Crystal, Symmetry, System, Method, Volume [A^3/atom], experiment
WMoS2Se2, No. 6, -1% biaxial strain in the (001) plane, GFN1-xTB (tight binding), 17.9, -
tetrataenite (NiFe), -, +0.75% uniaxial strain along [001], PBE, 11.3, unstrained NiFe (P4/mmm): volume = 11.49 Å³/atom (diffraction)
Pb2ZrSnO6, No. 123, -, SevenNet-0 (machine-learned potential), 14.5, -
Se5S, No. 1, +2% uniaxial strain along [001], PET-OMat-S+D3(BJ) (machine-learned potential), 25.1, -
TaW6Mo, P2/m, +2% biaxial strain in the (001) plane, PBEsol, 16.2, -
Pb3CdSn2S6, Cmmm, +0.75% biaxial strain in the (100) plane, PBEsol, 24.4, -
AuCu4, No. 166, -, PBE, 13.6, -
Sb3Ga2P3As2, R3m, -, PET-OMat-S (machine-learned potential), 29.3, -
BaSr2Nb3O9, P4/mmm, +0.8% biaxial strain in the (110) plane, PBEsol, 13.3, -
PtPd2CoSi4, No. 6, -, LDA, 13.5, -
BaAlBO3F2, No. 190, -, PBEsol, 11.9, BaAlBO3F2 (P63/m): volume = 12.12 Å³/atom (diffraction)
Ge, No. 63, -, PET-OMAD-S (machine-learned potential), 24.7, Ge (Fd-3m): volume = 22.63 Å³/atom (diffraction)
MnLi2Sn, No. 225, -, LDA, 14.8, -
HfSnS2Se2, No. 8, +2.4% biaxial strain in the (001) plane, optB88-vdW, 26.6, -
γ-CuBr, F-43m, -, PET-MAD-S 1.6 (machine-learned potential), 22.5, volume = 23.03 Å³/atom (diffraction)
CoPd3AgCd3, No. 99, -, PBE, 17.1, -